compound  space group  theory  near-Fermi-level density of states (DOS, window half-width ≈ 0.4 eV) [states/eV per atom]  spin polarization near the Fermi level [%]  maximum atom-resolved spin moment [Bohr magnetons]  experiment
Ga₆Fe₆Y  Immm, no. 71  DFT-LDA  0.592  -25.83  1.997  Ga6Fe6Y (alloy, I4/mmm): ordered moment 1.68 μB (for Fe, 15 K, neutron powder diffraction)